First-principles data

ordered CGe₀.₅Si₃.₅ (space group Imm2, orthorhombic) by PET-OMat-S (machine-learned potential) → VRH shear modulus G 69.44 GPa, modulus of elasticity (Hill average) 172.1 GPa, Poisson's ratio νH in the Hill approximation 0.239, Vickers hardness (empirical model) 10.49 GPa, polycrystalline longitudinal elastic wave velocity vl 8.236 km s⁻¹, transverse elastic wave velocity in the polycrystal 4.823 km s⁻¹
ZrInSi₂ (space group P4/mmm, tetragonal) by PET-OMAD-S (machine-learned potential) (remark: without LO-TO splitting) → maximum zone-center phonon frequency (no LO-TO splitting) 262 1/cm
PtNiSi (space group P3m1, trigonal), +3.6% axial strain in the [11̄00] direction by WC → N(E) within ~0.2 eV of EF 0.407 states/eV per atom
K₆O₂S (space group P3̄1m, trigonal) by PBEsol0 → calculated band gap Eg 2.76 eV
Ge9C (space group R3m), +0.8% uniaxial strain along [0001] by PBEsol → average volume per atom 20.8 Å³ per atom
PdNiGeSi (space group Pmc21) by HISS → average volume per atom 13.7 Å³ per atom
ordered Ga₀.₇₅Al₀.₂₅N (space group Amm2, orthorhombic), +3% [001] uniaxial strain, lateral dimensions fixed by PBEsol → calculated band gap Eg 1.96 eV [observed: Ga0.75Al0.25N (alloy, P63mc): band gap = 3.95 eV (film, 106 nm, 300 K, spectroscopic ellipsometry)]
CdZn₆S₇ (space group R3m, rhombohedral) by PBEsol → bulk modulus K 75 GPa
Ti3HfAl2C2 (space group P3m1) by WC → N(E) within ~0.2 eV of EF 0.340 states/eV per atom
La₄Fe₂Zn₂BC (space group I4/mmm, tetragonal) by r2SCAN → magnetization M 0.36 μB per atom
ordered Sr₀.₇₅Ca₀.₂₅AuP (space group C2/m, monoclinic) by r2SCAN → enthalpy of formation -1.04 eV atom⁻¹
TaMoW₈ (space group P1̄, triclinic) by BEEF-vdW → N(E) within ~0.2 eV of EF 0.402 states/eV per atom
LuSbTe (space group I4/mmm, tetragonal) by PBEsol → average volume per atom 26.2 Å³ per atom
AgSc4Zr (space group P4/mmm) by MACE-MPA-0 (machine-learned potential) → VRH shear modulus G 30.08 GPa, modulus of elasticity (Hill average) 75.74 GPa, C11 103.7 GPa, C12 12.89 GPa, C13 42.43 GPa, C33 68.38 GPa
MgZn₂SSeTe (space group P1, triclinic) by LDA → me* 0.13 m_0
Zn₆S₃Se₂Te (space group R3m, rhombohedral) by PET-OMat-S (machine-learned potential) (remark: without LO-TO splitting) → maximum zone-center phonon frequency (no LO-TO splitting) 317 1/cm
Hf2SiGe3N8 (space group C2/m) by r2SCAN → me* 0.20 m_0
Ca₂PbWO₆ (space group C2/m, monoclinic) by HSEsol → average volume per atom 13.9 Å³ per atom
indium oxide (In₂O₃) (space group P6₃/mmc, hexagonal) by r2SCAN+D3(BJ) → enthalpy of formation -1.79 eV atom⁻¹ [observed: In2O3 (cubic, Ia-3): formation enthalpy = -925.79 kJ/mol, or -1.919 eV/atom (298.15 K)]
Au₂ZnSiS₄ (space group I4̄2m, tetragonal) by r2SCAN+SOC (remark: doubtful) → hole effective mass (harmonic mean over directions) 0.331 m_0
Co4P4Se3S (space group R3) by PBEsol+U → polycrystalline longitudinal elastic wave velocity vl 7.086 km s⁻¹, transverse elastic wave velocity in the polycrystal 4.398 km s⁻¹, Debye temperature derived from elastic moduli 601.7 K
TiIrCoGe (space group I4̄m2, tetragonal), -1% axial strain in the [001] direction by HSE06 → average volume per atom 13.2 Å³ per atom
PtPd₂Zn (space group Pmmm, orthorhombic) by PBEsol → average volume per atom 14.3 Å³ per atom
SrAg₂GaGe (space group Imm2, orthorhombic) by PET-MAD-S 1.6 (machine-learned potential) → bulk modulus K 61 GPa